triclinic Pt2NiPdS8 (P-1) / r2SCAN+rVV10 / unit-cell parameter a: 6.048 Å / unit-cell parameter b: 6.099 Å / unit-cell edge length c: 7.028 Å / mass per unit volume: 6.330 g/cm^3 / average nearest-neighbour interatomic distance: 2.323 Å
alpha-Ti3C2Si, under 1.5 GPa pressure / r²SCAN / unit-cell parameter a: 3.059 Å / unit-cell edge length c: 17.64 Å / mass per unit volume: 4.546 g/cm^3 / average nearest-neighbour interatomic distance: 2.200 Å / distance from silicon to the closest atom in its first coordination shell: 2.688 Å / d_max from Si to its first coordination shell: 2.688 Å [experimental value: Ti3C2Si (312 MAX phase, hexagonal, P63/mmc) at ambient pressure: a = 3.067, c = 17.672 Å (300 K, powder XRD); Ti3C2Si (P63/mmc) at ambient pressure: density = 4.51 g/cm³]
Ba2CrNbO6 (Fm-3m), -0.8% uniaxial strain along [111] / PBEsol (remark: not the ground state) / unit-cell parameter a: 7.976 Å / mass per unit volume: 6.748 g/cm^3 / average nearest-neighbour interatomic distance: 2.156 Å / distance from barium to the closest atom in its first coordination shell: 2.809 Å / d_max from Ba to its first coordination shell: 2.829 Å / avg. transverse strain ε_T: 0.198 % [experimental value: unstrained Ba2CrNbO6 (Fm-3m): a = 8.055 Å (powder, Rietveld refinement)]
AlSiO3 (P-31m), +2% uniaxial strain along [1-100] / HSE06 / unit-cell parameter a: 4.773 Å / unit-cell edge length c: 5.566 Å / mass per unit volume: 3.156 g/cm^3 / average nearest-neighbour interatomic distance: 1.707 Å / distance from silicon to the closest atom in its first coordination shell: 1.659 Å / d_max from Si to its first coordination shell: 1.666 Å
rhombohedral Re3SnS4Te4 (R3m) / r²SCAN / unit-cell parameter a: 7.079 Å / unit-cell edge length c: 20.70 Å / mass per unit volume: 7.297 g/cm^3 / average nearest-neighbour interatomic distance: 2.512 Å
orthorhombic LuMn4FeAl7 (Imm2) / PBE / unit-cell parameter a: 5.021 Å / unit-cell parameter b: 8.694 Å / unit-cell edge length c: 8.688 Å
Ba2ScNbO6 (Amm2), -4.5% biaxial strain in the (010) plane / PBEsol / unit-cell parameter a: 7.838 Å / unit-cell parameter b: 5.987 Å / unit-cell edge length c: 5.566 Å / mass per unit volume: 6.467 g/cm^3 / average nearest-neighbour interatomic distance: 2.093 Å / distance from barium to the closest atom in its first coordination shell: 2.668 Å
tetragonal In5GaP2As4 (P4mm), under 1.5 GPa pressure / r²SCAN / unit-cell parameter a: 3.927 Å / unit-cell edge length c: 16.58 Å / mass per unit volume: 6.531 g/cm^3 / average nearest-neighbour interatomic distance: 2.690 Å / distance from phosphorus to the closest atom in its first coordination shell: 2.659 Å / d_max from P to its first coordination shell: 2.777 Å
Ba2YInAg2S2Se4 (C2/m), +1.5% uniaxial strain along [100] / HSE06 / unit-cell parameter a: 14.08 Å / unit-cell parameter b: 4.185 Å / unit-cell edge length c: 10.55 Å / mass per unit volume: 5.736 g/cm^3 / average nearest-neighbour interatomic distance: 2.719 Å / distance from sulfur to the closest atom in its first coordination shell: 2.546 Å
tetragonal Ti4CuAl (P4/mmm) / r²SCAN / unit-cell parameter a: 2.920 Å / unit-cell edge length c: 11.23 Å / mass per unit volume: 4.893 g/cm^3 / average nearest-neighbour interatomic distance: 2.763 Å / distance from aluminum to the closest atom in its first coordination shell: 2.837 Å / d_max from Al to its first coordination shell: 2.920 Å
monoclinic Rb2SrSn2S4 (C2/m) / HSE06 / unit-cell parameter a: 17.84 Å / unit-cell parameter b: 4.131 Å / unit-cell edge length c: 8.489 Å / mass per unit volume: 3.717 g/cm^3 / average nearest-neighbour interatomic distance: 2.757 Å / conventional unit cell angle β: 117.0 deg
C7H10O5 (P1) / r2SCAN+rVV10 (remark: doubtful) / unit-cell parameter a: 5.028 Å / unit-cell edge length c: 7.273 Å
LaLuAl2O6 (P4/mmm), at 12 GPa / HSE06 / unit-cell parameter a: 3.659 Å / unit-cell edge length c: 7.308 Å / mass per unit volume: 7.874 g/cm^3 / average nearest-neighbour interatomic distance: 1.968 Å / distance from lutetium to the closest atom in its first coordination shell: 2.543 Å / d_max from Lu to its first coordination shell: 2.587 Å
tetragonal MgCrRh2 (P4/mmm) / r²SCAN / unit-cell parameter a: 3.033 Å / unit-cell edge length c: 6.160 Å / mass per unit volume: 8.269 g/cm^3 / average nearest-neighbour interatomic distance: 2.613 Å
tetragonal ordered Zr0.5Ti0.5Pd (P4/mmm) / r²SCAN / unit-cell parameter a: 3.102 Å / unit-cell edge length c: 7.078 Å / mass per unit volume: 8.583 g/cm^3 / average nearest-neighbour interatomic distance: 2.741 Å / distance from zirconium to the closest atom in its first coordination shell: 2.995 Å / d_max from Zr to its first coordination shell: 3.102 Å
Co4Ga3Al (R-3m), at 3 GPa / r²SCAN / unit-cell parameter a: 3.995 Å / unit-cell edge length c: 19.57 Å / mass per unit volume: 8.690 g/cm^3 / average nearest-neighbour interatomic distance: 2.436 Å / distance from cobalt to the closest atom in its first coordination shell: 2.426 Å / d_max from Co to its first coordination shell: 2.468 Å